Calculated properties

Formula, Space group, Case, Theory, Remark, Result, experiment
hexagonal pentamolybdenum trisilicide, -, -, DFT-r2SCAN, "doubtful: the average over energy may be far from the value at the Fermi level itself, and can even change the other way", density of states within about 0.4 eV of the Fermi level 0.787 states/eV per atom, -
MoWNb2S8, "Pmm2, orthorhombic", "ε = +3% along [100], all other strain components zero", GFN1-xTB (tight binding), doubtful: this method may have relaxed the cell to another structure than the given one, "density of states within about 0.4 eV of the Fermi level 0.583 states/eV per atom; energy relative to the unstrained cell 6.188 meV/atom; uniaxial stress, positive in tension 3.566 GPa", -
InGa2B3P6, "P3m1, trigonal", -, WC, -, density of states within about 0.4 eV of the Fermi level 0.279 states/eV per atom, -
Sn4S5SeTe2, "Cm, monoclinic", (010) in-plane biaxial strain of +3%, DFT-PBEsol, "doubtful: the average over energy may be far from the value at the Fermi level itself, and can even change the other way", density of states within about 0.4 eV of the Fermi level 0.176 states/eV per atom, -
Cl (chlorine), -, isolated sheet, DFT (LDA), -, density of states within about 0.4 eV of the Fermi level 0.417 states/eV per atom, -
Nb3CS2, P-3m1, -, RPBE, -, density of states within about 0.4 eV of the Fermi level 0.705 states/eV per atom, -
Nb2TiN3, "C2/m, monoclinic", (001) in-plane biaxial strain of +1%, DFT-PBEsol, -, "density of states within about 0.4 eV of the Fermi level 0.447 states/eV per atom; energy relative to the unstrained cell 3.602 meV/atom; mean in-plane stress, positive in tension 5.597 GPa", -
NbWO5, Pmmm, -, WC, -, density of states within about 0.4 eV of the Fermi level 0.307 states/eV per atom, -
Cu6FeGeS8, F-43m, -, SCAN, -, density of states within about 0.4 eV of the Fermi level 0.422 states/eV per atom; spin polarisation near the Fermi level 31.19 %; largest spin moment on one atom 3.193 μB, -
Cr5FeSe3Te3, P3m1, -1.5% biaxial strain in the (0001) plane, DFT-PBE, -, density of states within about 0.4 eV of the Fermi level 0.709 states/eV per atom; spin polarisation near the Fermi level 22.24 %; largest spin moment on one atom 2.977 μB, -
hexagonal Laves phase Os2Y, -, (0001) in-plane biaxial strain of -3%, DFT (LDA), -, "density of states within about 0.4 eV of the Fermi level 0.741 states/eV per atom; energy relative to the unstrained cell 40.83 meV/atom; mean in-plane stress, positive in tension -13.88 GPa", -
Ir2CoNi5Si8, Pm, -, optB88-vdW, -, density of states within about 0.4 eV of the Fermi level 0.322 states/eV per atom, -
Ir6ScBaSi4, "P6/mmm, hexagonal", at p = 12 GPa, RPBE, doubtful, density of states within about 0.4 eV of the Fermi level 0.321 states/eV per atom, -
Sn2Ni9Sb, "I4/mmm, tetragonal", -3% [100] uniaxial strain, DFT (LDA), "doubtful: the average over energy may be far from the value at the Fermi level itself, and can even change the other way", density of states within about 0.4 eV of the Fermi level 0.894 states/eV per atom, -
NbTa2N3, "Imm2, orthorhombic", (001) in-plane biaxial strain of +1.2%, DFT-PBE, -, density of states within about 0.4 eV of the Fermi level 0.126 states/eV per atom, -
In2Al4NSb5, P3m1, at 3 GPa, DFT (LDA), -, density of states within about 0.4 eV of the Fermi level 0.143 states/eV per atom, -
TiCrCN, "Cm, monoclinic", -, LAK, -, density of states within about 0.4 eV of the Fermi level 0.095 states/eV per atom; largest spin moment on one atom 2.580 μB, -
AuAg, Fd-3m, -, PBE+D3, -, density of states within about 0.4 eV of the Fermi level 0.312 states/eV per atom, -
FeMnSb, "P4/nmm, tetragonal", -, DFT-PBE, -, density of states within about 0.4 eV of the Fermi level 0.823 states/eV per atom; largest spin moment on one atom 3.079 μB, -
beta-Fe2PO5, "I4_1/amd, tetragonal", -, DFT-r2SCAN, -, density of states within about 0.4 eV of the Fermi level 0.136 states/eV per atom; largest spin moment on one atom 3.900 μB, "Fe2PO5 (Pnma): ordered moment 4.22 μB (for Fe, the larger of two iron sites, at 12.1 K)"
Sn2Li7, "Cmmm, orthorhombic", +1% [010] uniaxial strain, LDA+SOC, -, density of states within about 0.4 eV of the Fermi level 0.166 states/eV per atom, -
Ti3ZrGe4Si4, "C2, monoclinic", +0.5% [001] uniaxial strain, DFT-PBE, -, "density of states within about 0.4 eV of the Fermi level 0.375 states/eV per atom; energy relative to the unstrained cell 0.394 meV/atom; uniaxial stress, positive in tension 1.407 GPa", -
Ti6WTaC8, "P2/m, monoclinic", -2.25% [010] uniaxial strain, LAK, -, density of states within about 0.4 eV of the Fermi level 0.225 states/eV per atom, -
NbBi2O6, Pbca, at 10 GPa, DFT-PBEsol, -, density of states within about 0.4 eV of the Fermi level 0.366 states/eV per atom, -